DFT results

With rigid-ion Morse (force field), we obtain for monoclinic scandium orthoaluminate (ScAlO3) (space group C2/m) (-1% [010] uniaxial strain) a volume of 10.4 Å^3/atom. As measured, unstrained ScAlO3 (Pnma) has a volume of 9.30 Å³/atom (293 K, diffraction). With PBEsol, we obtain for rhombohedral GeSb2Se2Te2 (space group R-3m) a volume of 26.1 Å^3/atom. Calculations on trigonal LiMn6Ag2F18 (space group P321) with PBE+U yield a volume of 13.1 Å^3/atom. With optB88-vdW, we obtain for beta-gallium mononitride a volume of 11.9 Å^3/atom. When GaN (P63mc) is measured, the volume is 11.52 Å³/atom (diffraction).